Simulation summary

optB86b-vdW predicts that orthorhombic Mn5Pb (Cmmm, #65) has a net magnetization of 0.5 μB/atom.
HSE06 hybrid DFT gives hexagonal MoNiAl (P-6m2, #187) (remark: doubtful) a net magnetization of 0.5 μB/atom.
r2SCAN meta-GGA predicts that rutile VO2 (-1% uniaxial strain along [110]) has a net magnetization of 0.3 μB/atom.
HSE06 hybrid DFT gives hexagonal RbVCl3 (P63/mmc, #194) (remark: not the ground state) a net magnetization of 0.6 μB/atom.
When unstrained FeCo2Ge (Fm-3m) is measured, the net moment is 1.44 μB/atom. DFT (PBEsol) predicts that L21 FeCo2Ge (+1.2% uniaxial strain along [110]) has a net magnetization of 1.4 μB/atom.
r2SCAN meta-GGA predicts that trigonal WRe3S6Te2 (P3m1, #156) has a net magnetization of 0.1 μB/atom.
HSE12 predicts that RuTiAl (I4mm) (+4.5% shear strain between [110] and [001]) has a net magnetization of 0.3 μB/atom.
optB88-vdW gives K2CoF2Br2 (C2/m) (+1% biaxial strain in the (001) plane) a net magnetization of 0.4 μB/atom.